Simulation summary

Calculations on TaW2Mo5 (space group I4/mmm) with PET-OMat-S (machine-learned potential) yield a lowest ω_opt(Γ) (< 0 if imaginary) of 126.4 cm⁻¹.

Calculations on MgHgS₂ (space group No. 115) with AK13 yield an electron effective mass of 0.35 m_e.

Calculations on MgZrO₃ (space group No. 74) with HSE06 yield a V/N of 11.8 Å^3/atom.

Calculations on Li5PS (space group P4/mmm) (-0.8% uniaxial strain along [001]) with PET-MAD-S 1.6+D3(BJ) (machine-learned potential) yield a V/N of 13.6 Å^3/atom.

With vdW-DF-cx, we obtain for WCrSi₂C₄ (space group No. 156) (lattice fixed to that of WMoSi₂C₄) a density of states within about 0.2 eV of the Fermi energy of 0.406 states/eV per atom, an electron spin polarization in an energy window around E_F of 9.36 % and a highest spin moment of any atom of 1.949 μB.

With HSE06, we obtain for PbSi₂CGe₂ (space group No. 156) an incompressibility of 85 GPa.

With LAK, we obtain for NbAu₂ (space group No. 191) (pressure: 12 GPa) a density of states within about 0.2 eV of the Fermi energy of 0.270 states/eV per atom and a mean magnitude of the group velocity on the Fermi surface of 7.009 10⁵ m/s.

With r2SCAN+D3(BJ), we obtain for Te2Se (space group R3m) a lowest ω_opt(Γ) (< 0 if imaginary) of 79.37 cm⁻¹.

With LDA, we obtain for MnB2 (space group P63/mmc) a net magnetic moment μ of 0.20 Bohr magnetons per atom. Measurements on MnB2 (AlB2 type, P6/mmm) find a saturation moment per atom of 0.0833 μB (bulk magnetic measurements).

Calculations on InGa3Al2P6 (space group Pmm2) with r2SCAN yield a lowest ω_opt(Γ) (< 0 if imaginary) of 66.86 cm⁻¹, an orientation-averaged phonon thermal conductivity at 300 K of 31.90 W/m·K and an isotopically pure lattice thermal conductivity κ_pure at 300 K, averaged over x, y and z of 32.46 W/m·K.

With PBEsol, we obtain for SrCaSn₂TeS₃ (space group No. 6) a V/N of 27.0 Å^3/atom.

Calculations on Cu2InGaS4 (space group I-4) (+0.75% uniaxial strain along [110]) with PET-OMAD-S (machine-learned potential) yield a lowest ω_opt(Γ) (< 0 if imaginary) of 67.85 cm⁻¹.

Calculations on tetragonal SrHfO3 (space group I4/mcm) (+1.5% biaxial strain in the (100) plane) with r2SCAN yield a calculated smallest valence-to-conduction band gap at the same k-point of 4.510 eV. When SrHfO3 (Pnma) is measured, the band gap is 6.1 eV (film, spectroscopic ellipsometry).

Calculations on CaHfN₂ (space group No. 122) with r2SCAN (remark: without LO-TO splitting) yield a top zone-centre optical mode of 776 cm⁻¹.

With r2SCAN, we obtain for Ti₂HfC (space group No. 194) an electrical resistivity at 300 K of 41.2 μΩ cm.

With PET-MAD-S 1.6 (machine-learned potential), we obtain for Fr2YInI6 (space group Fm-3m) a formation energy from the elements of -1.61 eV per atom.